First-principles data

PET-MAD-S 1.6 (machine-learned potential) run on BiScBa₂O₆ [Fm3̄m, cubic] finished: atomic volume = 14.7 Å^3/atom
r2SCAN run on Mg4Sn3GeAs8 [P1], +2% uniaxial strain along [001] finished: atomic volume = 27.1 Å^3/atom
vdW-DF-cx run on Y₄S₃O₄ [Amm2, orthorhombic] finished: hole effective mass (harmonic mean over directions) = 0.888 m_0
LDA run on Si2C3 [C2/m] finished: calculated E_g = 1.00 eV
MACE-MPA-0 (machine-learned potential) run on MgB₂GeO₆ [R3̄, rhombohedral] finished: shear modulus (VRH average) = 101.4 GPa, Hill-averaged Young's modulus = 250.9 GPa, elastic tensor component C11 = 387.3 GPa, elastic tensor component C12 = 103.7 GPa, elastic tensor component C13 = 62.95 GPa, elastic tensor component C33 = 244.4 GPa
HSE06+D3 run on Bi₂Te₃ [P3̄m1, trigonal], under biaxial strain of -2% in the (0001) plane finished: atomic volume = 34.7 Å^3/atom; vs experiment: unstrained Bi2Te3 (R-3m): volume = 33.95 Å³/atom (diffraction)
HSE06+D3 run on Al3TeSe2 [C2/m] finished: average Al-site bond length (4 nearest neighbors) = 2.528 Å
LDA run on AlCuTa [Imma, orthorhombic] finished: density of states N(E) averaged over approximately E_F ± 0.2 eV = 0.534 states/eV per atom
rev-vdW-DF2 run on ZrNI [P4/nmm] finished: volumetric mass density = 5.847 g cm⁻³, mean nearest-neighbour distance = 2.533 Å, a-axis lattice constant = 3.792 Å, cell length c = 9.169 Å, average Zr-site bond length (4 nearest neighbors) = 2.132 Å; vs experiment: ZrNI (FeOCl type, Pmmn): density = 5.31 g/cm³ (X-ray density, X-ray powder diffraction)
optPBE-vdW run on Ni₅Pt₃Mn₂ [P4/mmm, tetragonal] finished: calculated E_g = 0.00 eV
HSE06 run on Sc₂GeO₅ [C2/c, monoclinic], uniaxially strained by +2% along [010], zero transverse strain (remark: doubtful) finished: hole effective mass (harmonic mean over directions) = 1.504 m_0
TASK run on C₁₆H₁₄IN₃S₂ [P1, triclinic] finished: calculated direct band gap = 3.423 eV